| compound | symmetry | system | functional | mean atomic volume [Å3/atom] | measured |
|---|---|---|---|---|---|
| TaSi | P-6m2 | - | DFT-LDA | 15.5 | - |
| LiNbOsSn | F-43m, No. 216 | - | rev-vdW-DF2 | 16.2 | - |
| TaNb3As4O4 | Cm, No. 8 | - | DFT (PBEsol) | 19.5 | - |
| In2AlNAs2 | I-4m2 | - | PET-OMat-S (machine-learned potential) | 22.5 | - |
| Mg2Cd3Te5 | R3m, No. 160 | - | DFT (PBEsol) | 33.8 | - |
| HfTiW | Imma, No. 74 | - | DFT (PBEsol) | 17.8 | - |
| Cd3Sn2SeTe4 | I4mm | - | PET-OMAD-S (machine-learned potential) | 27.7 | - |
| InAu2Sb | R-3m | +0.8% uniaxial strain along [1-100] | mBEEF | 22.4 | - |
| TiPtNiZn | I-4m2, No. 119 | [100] axis strained uniaxially by -2.25% | SevenNet-0 (machine-learned potential) | 13.9 | - |
| Ba2RhCu2 | R-3m, No. 166 | - | HSE06 hybrid DFT | 31.9 | - |
| Ga2ScAsS3 | Cm, No. 8 | - | r2SCAN+D3(BJ)-ATM | 24.1 | - |
| Rb2PdTeSe | Imm2 | - | DFT (PBEsol) | 31.5 | - |
| Ga2NP | P3m1 | - | DFT (PBEsol) | 15.5 | - |
| rock-salt ZnO | - | [001] axis strained uniaxially by -1.5% | PET-MAD-S 1.6 (machine-learned potential) | 9.7 | unstrained ZnO (P63mc): volume 11.90 Å³/atom (293 K, diffraction) |
| In3Al3P2Sb4 | P3m1 | at 3 GPa | HSE06 hybrid DFT | 27.6 | - |
| Li5PSe | P4/mmm, No. 123 | - | r2SCAN meta-GGA | 15.2 | - |
| Ge2SeS | Cm | - | r2SCAN+rVV10 | 22.5 | - |
| Li3Lu2ScTe6 | P-31m, No. 162 | - | rMS-RPBEl | 27.6 | - |
| VIr3 | Pm-3m, No. 221 | - | HSE06 hybrid DFT | 13.6 | volume 13.83 Å³/atom (diffraction) |
| LuTlSe2 | R-3m, No. 166 | - | optB88-vdW | 28.4 | - |
| GeSi3 | R3m, No. 160 | +0.8% (0001) biaxial strain | PET-OMAD-S (machine-learned potential) | 20.8 | - |
| Hf2N2S | P-3m1 | at 6 GPa | r2SCAN meta-GGA | 13.7 | - |
| AuAsO2 | P21/m | - | OFR2 | 14.6 | - |
| Sc3SiTe2 | C2/m | - | r2SCAN meta-GGA | 23.9 | - |